Simulation summary

* Al8AsN7 (F-43m, No. 216): PET-OMat-S (machine-learned potential) average lattice thermal conductivity at room temperature 41.25 W m-1 K-1, Tr(κ_L)/3 at room temperature with zero isotopic mass variance 41.26 W m-1 K-1
* ZnTe (F-43m), at 6 GPa: r2SCAN (remark: doubtful) average lattice thermal conductivity at room temperature 21.34 W m-1 K-1, Tr(κ_L)/3 at room temperature with zero isotopic mass variance 23.02 W m-1 K-1 [lab value: ZnTe (F-43m) at ambient pressure: thermal conductivity = 18 W/(m K) (300 K)]
* chalcopyrite ZnSnP2 (I-42d), +2% biaxial strain in the (001) plane: PET-OMat-S+D3(BJ) (machine-learned potential) average lattice thermal conductivity at room temperature 34.81 W m-1 K-1, in-plane (⊥ c) lattice thermal conductivity at room temperature 34.83 W m-1 K-1, c-axis phonon thermal conductivity κ_ph at room temperature 34.76 W m-1 K-1, Tr(κ_L)/3 at room temperature with zero isotopic mass variance 39.59 W m-1 K-1 [lab value: unstrained ZnSnP2 (I-42d): thermal conductivity = 4.2 W/(m K) (polycrystal, 300 K, flash thermal diffusivity)]
* SnLi2O3 (Cmc21, No. 36): r2SCAN average lattice thermal conductivity at room temperature 6.304 W m-1 K-1, Tr(κ_L)/3 at room temperature with zero isotopic mass variance 6.416 W m-1 K-1
* Na2Li2ZrO4 (C2/m): r2SCAN average lattice thermal conductivity at room temperature 8.253 W m-1 K-1, Tr(κ_L)/3 at room temperature with zero isotopic mass variance 8.312 W m-1 K-1
* inverse spinel In2MgO4 (Imma, No. 74): PET-OMAD-S+D3(BJ) (machine-learned potential) average lattice thermal conductivity at room temperature 16.47 W m-1 K-1, Tr(κ_L)/3 at room temperature with zero isotopic mass variance 16.58 W m-1 K-1
* CdMg2Se3 (Cmc21, No. 36): PBEsol average lattice thermal conductivity at room temperature 4.681 W m-1 K-1, Tr(κ_L)/3 at room temperature with zero isotopic mass variance 4.802 W m-1 K-1
* Mg2Cs2AsSb (P4mm, No. 99): PET-MAD-S 1.6 (machine-learned potential) (remark: doubtful) average lattice thermal conductivity at room temperature 1.760 W m-1 K-1, in-plane (⊥ c) lattice thermal conductivity at room temperature 2.297 W m-1 K-1, c-axis phonon thermal conductivity κ_ph at room temperature 0.684 W m-1 K-1, Tr(κ_L)/3 at room temperature with zero isotopic mass variance 1.776 W m-1 K-1
* Al3BP4 (P-4m2, No. 115): PET-OMAD-S (machine-learned potential) average lattice thermal conductivity at room temperature 39.69 W m-1 K-1, in-plane (⊥ c) lattice thermal conductivity at room temperature 42.18 W m-1 K-1, c-axis phonon thermal conductivity κ_ph at room temperature 34.71 W m-1 K-1, Tr(κ_L)/3 at room temperature with zero isotopic mass variance 39.93 W m-1 K-1
* rutile-type ZrO2 (P42/mnm): PET-MAD-S 1.6 (machine-learned potential) average lattice thermal conductivity at room temperature 17.53 W m-1 K-1, in-plane (⊥ c) lattice thermal conductivity at room temperature 15.38 W m-1 K-1, c-axis phonon thermal conductivity κ_ph at room temperature 21.84 W m-1 K-1, Tr(κ_L)/3 at room temperature with zero isotopic mass variance 17.79 W m-1 K-1 [lab value: ZrO2 (cubic, Fm-3m): thermal conductivity = 2 W/(m K) (ceramic); ZrO2 (phase not stated): thermal conductivity = 2 W/(m K) (ceramic, stabilised)]
* zinc-blende GaSb (F-43m): PBEsol average lattice thermal conductivity at room temperature 32.04 W m-1 K-1, Tr(κ_L)/3 at room temperature with zero isotopic mass variance 32.91 W m-1 K-1 [lab value: thermal conductivity = 0.33 W/(cm K) (zincblende)]
* Ga2Ru (Fddd, No. 70), +1% biaxial strain in the (100) plane: PET-OMAD-S (machine-learned potential) average lattice thermal conductivity at room temperature 5.689 W m-1 K-1, Tr(κ_L)/3 at room temperature with zero isotopic mass variance 5.814 W m-1 K-1 [lab value: unstrained Ga2Ru (Fddd): thermal conductivity = 7 W/(m K) (polycrystal, 95% dense, 295 K, laser flash)]